First-principles data

Q: What does DFT-PBEsol give for a (001) film of MgZnO2 (about 11 Å thick)?
A: The calculated smallest direct gap is 2.846 eV.

Q: What does MACE-MPA-0+D3(BJ) (machine-learned potential) give for Vac_P^0 in In2PSb in P-4m2, No. 115 (32-atom cell, from the pure elements)?
A: The formation energy is 1.22 eV.

Q: What does DFT (LDA) give for the (11-20) surface of Mg2STe in P3m1, No. 156 (6.4 Å film)?
A: The electron affinity is 3.11 eV.

Q: What does DFT-r2SCAN give for AlGa2In2P5 in Cm, No. 8?
A: The shortest distance between two atoms is 2.355 Å.

Q: What does mBJ give for Se_N (site 4 of 8) in Ge3N8Si3 in Cc, No. 9 (1 in 16)?
A: The calculated widest gap near the Fermi level is 2.422 eV and the calculated gap between filled and empty levels is 0.000 eV.

Task: estimate the MACE-MPA-0 (machine-learned potential) result for Co4Ge2PtRu2Si2 in P3m1, No. 156.
Answer: bulk modulus 192 GPa

Task: estimate the DFT-PBE result for the (11-20) surface of CaAl2Si2 in P-3m1 (8.3 Å film).
Answer: mean distance to the nearest neighbour 2.583 Å, distance between the film's outermost nuclei 6.572 Å and shortest distance between two atoms 2.455 Å

Q: What does rSCAN give for Vac_Al^0 (site 1 of 6) in Al12NbTaTi2 in Pmmm, No. 47 (32-atom cell, from the pure elements) (remark: doubtful: it includes the strain energy of another functional's geometry)?
A: The formation energy is 2.52 eV.

Q: What does DFT-r2SCAN give for an isolated sheet of vanadium oxymonochloride (VOCl) in Pmmn, No. 59 (1 layer)?
A: The ionization potential is 5.62 eV.

Task: estimate the HSE06@PBE result for an isolated sheet of BaBi4Ca3F4S8.
Answer: calculated band gap 1.18 eV

Q: What does SevenNet-0 (machine-learned potential) give for Vac_In^0 (6-fold site) in In2Ni3S2 shandite (28-atom cell, from the pure elements)?
A: The formation energy is 1.20 eV.

Q: What does SCAN give for the (111) surface of In3Lu in Pm-3m, No. 221 (5.2 Å film) (remark: doubtful: it includes the strain energy of another functional's geometry)?
A: The surface energy is 0.82 J/m2.

Q: What does PBE+D2 give for Zr_i^0 in CSeTiZr in R3m, No. 160 (28-atom cell, from the pure elements) (remark: doubtful: it includes the strain energy of another functional's geometry)?
A: The formation energy is 6.66 eV.

Task: estimate the DFT-PBE result for the (100) surface of CoPdSi2 in P2_1, No. 4 (13.8 Å film).
Answer: density of states within about 0.2 eV of the Fermi level 0.502 states/eV per atom

Task: estimate the DFT-PBE result for the (11-20) surface of CdZnSe2 in P3m1 (6.3 Å film).
Answer: ionization potential 5.86 eV

Q: What does DFT-PBEsol give for Ge_As in lautite (AsCuS) (1 in 8)?
A: The density of states within about 0.4 eV of the Fermi level is 0.187 states/eV per atom.

Q: What does DFT-r2SCAN give for CdTe4Zn3 in Pm-3m, No. 221?
A: The density is 6.853 g/cm³, the mean distance to the nearest neighbour is 2.916 Å, the lattice constant a is 5.833 Å, the mean distance from Cd to its 6 nearest neighbours is 2.916 Å and the mean distance from Zn to its 6 nearest neighbours is 2.916 Å.

Task: estimate the DFT-PBEsol result for the (001) surface of CsBSe3 in P21/c (5.9 Å film).
Answer: electron affinity 2.97 eV

Q: What does DFT (LDA) give for GeSi4Sn3 in R3, No. 146 (remark: doubtful: it includes the strain energy of another functional's geometry)?
A: The formation energy is 0.24 eV/atom.

Q: What does DFT-PBE give for I2OSr2 in Ibam, No. 72?
A: The lattice constant a is 7.746 Å, the lattice constant b is 13.04 Å, the lattice constant c is 6.543 Å, the density is 4.473 g/cm³, the mean distance to the nearest neighbour is 2.804 Å and the mean distance from Sr to its 2 nearest neighbours is 2.396 Å.
Experimentally, I2OSr2 (Ibam) has a = 7.452, b = 12.983, c = 6.492 Å (re-indexing of a published X-ray powder pattern, on the paper's own axes).

Task: estimate the r²SCAN+rVV10 result for Ta substituting for Nb in HfNbS4 in P-3m1 (1 in 4).
Answer: density of states within about 0.4 eV of the Fermi level 0.322 states/eV per atom

Q: What does DFT (LDA) give for AlCd2Ga3Se8 in C2, No. 5?
A: The hole mass (harmonic mean over directions) is 0.325 m_e.

Task: estimate the GLLB-SC result for the (110) surface of zinc-blende GeSi (7.9 Å film, hydrogen-capped).
Answer: calculated band gap 1.92 eV
Experimentally, Si0.5Ge0.5 (alloy, amorphous) has an optical gap of 1.43 eV (film, hydrogenated a-Si,Ge:H, about 50 at.% Ge, magnetron sputtered, Tauc plot).

Task: estimate the DFT-r2SCAN result for AlC3V4 MAX phase.
Answer: density of states within about 0.4 eV of the Fermi level 0.393 states/eV per atom

Q: What does PET-OMat-S+D3(BJ) (machine-learned potential) give for Al_In^0 in AlGaIn2O6 in P-6m2, No. 187 (40-atom cell, from the pure elements)?
A: The formation energy is -2.83 eV.

Task: estimate the DFT-PBE result for In4PN3 in P-43m.
Answer: bulk modulus 98 GPa

Q: What does DFT-PBE give for the (010) surface of Y2HfSiO7 in Cm (4.6 Å film) (remark: doubtful: it includes the strain energy of another functional's geometry)?
A: The surface energy is 1.23 J/m2.

Task: estimate the DFT-PBE result for the (10-10) surface of TiVC2 in R-3m (3.5 Å film).
Answer: surface energy 2.82 J/m2

Q: What does PBE+D3(BJ) give for an isolated sheet of ReSSe in R3m, No. 160 (2 layers)?
A: The mean distance to the nearest neighbour is 2.442 Å, the height between the outermost atoms is 9.857 Å and the mean spacing of the layers is 6.439 Å.

Task: estimate the DFT-PBE result for B_i^0 in C49 zirconium disilicide (30-atom cell).
Answer: density of states within about 0.4 eV of the Fermi level 0.376 states/eV per atom

Task: estimate the DFT-PBE result for Ge3Pb4Si5 in P3m1, No. 156.
Answer: volume 28.0 Å³/atom

Q: What does DFT-HSE06 give for the (100) surface of PNbS4 in I-4 (5.6 Å film) (remark: doubtful: the cells may differ in a second way, such as a distortion that only some of them made, so their differences needn't come from the stated change)?
A: The calculated smallest direct gap is 1.948 eV.